DFT results

Heusler TaCo2Al, Pb-on-Al substitution, 1/8 substitution | HSE06 (remark: doubtful: it includes the strain energy of another functional's geometry) | energy of substitution: 2.55 eV
ScAsO3 (R3m) | LDA | elastic modulus C33: 104.1 GPa | elastic modulus C44: 25.66 GPa | Poisson's ratio ν_H in the Hill approximation: 0.348 | longitudinal wave velocity of the polycrystalline aggregate: 5.996 km/s | polycrystalline shear wave velocity: 2.896 km/s | Debye temperature derived from elastic moduli: 403.7 K
Mo2Si (P-31m) | PBEsol | ΔE_f: 0.28 eV per atom
SbNbO4 (C2/c) | HSE06 | theoretical VBM–CBM gap: 3.27 eV; vs expt.: SbNbO4 (Pna21): band gap = 3.1 eV (powder, diffuse reflectance)
K4AgCl5 (I4) | PBEsol+D3 | conduction-band effective mass: 0.50 m₀
KF (Pm-3m), (110) surface, 9.0 Å film | HSE06 | theoretical minimum direct band gap: 6.255 eV; vs expt.: bulk KF (rocksalt, Fm-3m): band gap = 10.7 eV
Nb3Au2 (I4/mmm), Cr-on-Nb substitution (next to 5 Au and 9 Nb), 1/15 substitution | r²SCAN (remark: doubtful) | energy of substitution: 0.87 eV
KNaGdTaO5 (P4/nmm), (100) face, 5.6 Å thick film | HISS (remark: doubtful: it includes the strain energy of another functional's geometry) | surface energy γ: 0.82 J/m^2
NiS2 (Pnnm), (100) face, 18.1 Å thick film | HSE06 | work function φ: 5.22 eV
USbTe (P4/nmm), neutral Sb vacancy, 24-atom cell | PBEsol | mean radial shift ⟨Δr⟩ of the defect's first neighbours (negative if inward): -0.060 Å | maximum change in position of a host atom: 0.158 Å
Sr2ZnGa4Al3 (P-4m2), neutral Sr vacancy, pure-element reservoirs, 30-atom supercell | WC (remark: doubtful: it includes the strain energy of another functional's geometry) | E_f: 3.38 eV
WMoS3Se (P-3m1), I substituting for Se, 1 in 6 | r2SCAN+D3(BJ) | unit-cell parameter a: 3.204 Å | cell length c: 25.37 Å | ⟨d_NN⟩ (dopant site, 3-fold coordination): 2.806 Å | ΔV_atom/V_atom: 1.405 %
Zn2PN3 (Cmc21), Pt substituting for Zn, 1 in 12 | TM (remark: doubtful: it includes the strain energy of another functional's geometry) | energy of substitution: 3.98 eV
Ta3Nb2TiC6 (P1), neutral C self-interstitial, pure-element reservoirs, 24-atom supercell | PBEsol (remark: doubtful: it relaxed to a cell whose proportions differ from the given one's by over 8%) | E_f: 4.98 eV
Hg2As3Br (C2/c), (110) surface, 12.1 Å film | r²SCAN | theoretical minimum direct band gap: 1.397 eV
A15 V3Pd, In-on-vanadium substitution, 1/24 substitution | MACE-MPA-0 (machine-learned potential) | energy of substitution: 0.55 eV
MgCu2O4 (Imma), neutral Cu vacancy (4-fold site), 28-site supercell | LDA | density of states within about 0.4 eV of the Fermi energy: 0.736 states/eV per atom | spin polarisation near the Fermi level: -2.65 % | total spin magnetic moment of the cell: 1.432 μ_B | largest atomic spin magnetic moment: 0.467 μ_B
Zn2PBr (P-4m2), neutral P antisite on the Zn site, pure-element reservoirs, 32-atom supercell | r²SCAN | E_f: 2.00 eV
TaW4N5 (Cm) | HSE06 | density of states within about 0.4 eV of the Fermi energy: 0.371 states/eV per atom
Sc3Se (Pnma), neutral Se vacancy, 32-atom cell, Se-rich | r2SCAN+D3(BJ) | E_f: 4.74 eV
MgRh2In (Fm-3m), (110) face, 8.9 Å thick film | PBEsol (remark: doubtful) | density of states within about 0.2 eV of the Fermi energy: 0.562 states/eV per atom
SrRh2Bi2 (P21/m) | TM (remark: doubtful: it includes the strain energy of another functional's geometry) | ΔE_f: -0.40 eV per atom
wurtzite-kesterite Ag2ZnSiS4 | PBEsol | theoretical largest gap near E_F: 1.663 eV | theoretical HOMO-LUMO gap: 1.663 eV; vs expt.: optical gap = 3.28 eV (at an unstated temperature, by diffuse reflectance spectroscopy)
PbAl2ZrO6 (P-3m1), (10-10) face, 6.0 Å thick film | r2SCAN+rVV10 | surface energy γ: 0.51 J/m^2
Sr2Ag3ZnAl4 (C222) | WC | density of states within about 0.4 eV of the Fermi energy: 0.470 states/eV per atom
Rb3NiO2 (P41212), neutral Rb vacancy (4-fold site), pure-element reservoirs, 24-atom supercell | r²SCAN | E_f: 0.48 eV
Co8Ni (I4/mmm), neutral Ni antisite on the Co site (next to 11 Co and 1 Ni), 27-site supercell | BEEF-vdW | density of states within about 0.4 eV of the Fermi energy: 1.132 states/eV per atom | spin polarisation near the Fermi level: -73.58 % | total spin magnetic moment of the cell: 40.44 μ_B | largest atomic spin magnetic moment: 1.691 μ_B
Ga5N2As3 (C2), neutral As vacancy (site 1 of 2), pure-element reservoirs, 30-atom supercell | LDA (remark: doubtful: it includes the strain energy of another functional's geometry) | E_f: 3.31 eV
Mo4Cr5 (I4/mmm), neutral Cr vacancy (8-fold site), 27-site supercell, μ_Mo at the Mo-rich limit | r²SCAN | E_f: 3.25 eV
CaSn2S3 (I4/mmm), (110) surface, 11.4 Å film | HSEsol | CBM depth below vacuum: 2.73 eV
zinc-blende InP, (110) face, 14.5 Å thick film | Vashishta (force field) | surface energy γ: 0.60 J/m^2; vs expt.: surface energy = 0.86 J/m² ((110) face, fracture surface energy)
Ba2CuO3 (Immm), Sn-on-Cu substitution, 1/5 substitution | PBEsol | energy of substitution: -0.22 eV